Computed values

Q: What does rSCAN give for monoclinic Ca₂GeS₃ (C2/c, No. 15) (remark: doubtful)?
A: The electron effective mass is 0.62 m_0.

Task: estimate the MVS result for hexagonal PF₃ (P6₃, No. 173) (at a pressure of 2 GPa) (remark: doubtful).
Answer: electron effective mass 1.97 m_0

Q: What does PBEsol+D3(BJ) give for wurtzite ZnS (P6₃mc, No. 186) (+1.2% [11̄00]/[112̄0] shear strain)?
A: The electron effective mass is 0.16 m_0.
As measured, unstrained ZnS (P63mc) has an electron mass of 0.28 m_e (experimental value quoted from Madelung's 1992 compilation).

Q: What does DFT-r2SCAN give for tetragonal B₇NP₆ (I4̄m2, No. 119)?
A: The electron effective mass is 0.34 m_0.

Task: estimate the DFT-r2SCAN result for Ge5SSe3Te (I4mm).
Answer: electron effective mass 0.21 m_0

Q: What does rVV10 give for monoclinic C₆H₉TlF₃NO (P2₁/c, No. 14)?
A: The electron effective mass is 3.31 m_0.

Q: What does r²SCAN+D3(BJ) give for monoclinic C₆H₅NSe₃ (P2₁/m, No. 11) (at a pressure of 1 GPa)?
A: The electron effective mass is 1.35 m_0.

Task: estimate the DFT-PBEsol result for triclinic HgZn₂Cd₂STe₄ (P1, No. 1) (P1 ordering, 56% unlike pairs).
Answer: electron effective mass 0.05 m_0

Q: What does DFT-PBEsol give for monoclinic Ba₂Bi₂O₇ (C2/m, No. 12)?
A: The electron effective mass is 0.55 m_0.

Q: What does DFT-PBEsol give for orthorhombic RbHg₂ScTe₄ (I222, No. 23)?
A: The electron effective mass is 0.48 m_0.

Q: What does DFT-r2SCAN give for monoclinic B₇N₂P₂As₃ (Cm, No. 8)?
A: The electron effective mass is 0.51 m_0.

Q: What does DFT (LDA) give for orthorhombic Sn₂GeSi₅ (Cmm2, No. 35) (remark: doubtful: the gap is so narrow that the bands may be inverted)?
A: The electron effective mass is 0.66 m_0.

Task: estimate the DFT-PBEsol result for alpha-TeO2 (P41212) (+2% biaxial strain in the (001) plane).
Answer: electron effective mass 0.81 m_0

Q: What does DFT (LDA) give for a 2D form of MgCl₂ (ε_biax = +0.5% in plane)?
A: The electron effective mass is 0.38 m_0.

Task: estimate the LAK result for tetragonal KSrP (P4/nmm, No. 129).
Answer: electron effective mass 0.32 m_0

Task: estimate the LDA (VWN) result for rhombohedral Na₂Li₂CaBi₂ (R3̄m, No. 166).
Answer: electron effective mass 0.04 m_0